We ran r²SCAN on KLiMn2As2 (P4/nmm, tetragonal) and found that its maximum magnetic moment on an individual atom is 4.06 Bohr magnetons, its saturation magnetisation μ_0M_s is 0.00 T and its energy of the lowest non-ferromagnetic order relative to the ferromagnetic state is -395 meV per magnetic atom.
When Mg2NiN2 (I4/mmm, tetragonal) is calculated with PBE, the maximum magnetic moment on an individual atom is 0.88 Bohr magnetons, the saturation magnetisation μ_0M_s is 0.00 T, the magnitude of the spin polarization at the Fermi level is 0.0 % and the energy of the lowest non-ferromagnetic order relative to the ferromagnetic state is -94 meV per magnetic atom.
Measurements on FeOF (P42/mnm) find an ordered moment of 4.8 μB (for Fe, 4.2 K). We ran r2SCAN+U on iron(III) oxyfluoride (Pmn2_1, orthorhombic) and found that its maximum magnetic moment on an individual atom is 3.86 Bohr magnetons, its saturation magnetisation μ_0M_s is 0.00 T and its energy of the lowest non-ferromagnetic order relative to the ferromagnetic state is -227 meV per magnetic atom.
When LiMo2F7 (C2/m, monoclinic) is calculated with r2SCAN+U, the maximum magnetic moment on an individual atom is 1.75 Bohr magnetons, the saturation magnetisation μ_0M_s is 0.52 T and the energy of the lowest non-ferromagnetic order relative to the ferromagnetic state is 3 meV per magnetic atom.
When U4BeSi3 (Pmmn, orthorhombic) is calculated with r²SCAN, the maximum magnetic moment on an individual atom is 0.92 Bohr magnetons, the saturation magnetisation μ_0M_s is 0.02 T, the magnitude of the spin polarization at the Fermi level is 3 % and the energy of the lowest non-ferromagnetic order relative to the ferromagnetic state is -18 meV per magnetic atom.
In experiments on CuF2 (monoclinic distorted rutile, P21/c), the ordered moment is 0.75 μB (for Cu, neutron powder diffraction). We ran r2SCAN+D4 on CuF2 (Pbcn) and found that its maximum magnetic moment on an individual atom is 0.74 Bohr magnetons, its saturation magnetisation μ_0M_s is 0.00 T and its energy of the lowest non-ferromagnetic order relative to the ferromagnetic state is -26 meV per magnetic atom.
Measurements on AgNiO2 (2H hexagonal, charge-ordered sqrt3 x sqrt3 cell, P6322) find an ordered moment of 1.522 μB (for Ni, 4 K, neutron powder diffraction). We ran r2SCAN+U on AgNiO2 (P21/c) (remark: the magnetic order is undecided) and found that its maximum magnetic moment on an individual atom is 1.13 Bohr magnetons, its saturation magnetisation μ_0M_s is 0.25 T, its magnitude of the spin polarization at the Fermi level is 100 % and its energy of the lowest non-ferromagnetic order relative to the ferromagnetic state is 3 meV per magnetic atom.
Measurements on Sr3Cr2O8 (monoclinic, orbitally ordered, C2/c) find a saturation moment per atom of 0.1515 μB (single crystal, in a saturating field, 1.5 K, pulsed high-field magnetisation). When Sr3Cr2O8 (C2, monoclinic) is calculated with r2SCAN+U, the maximum magnetic moment on an individual atom is 0.77 Bohr magnetons, the saturation magnetisation μ_0M_s is 0.13 T and the energy of the lowest non-ferromagnetic order relative to the ferromagnetic state is 1 meV per magnetic atom.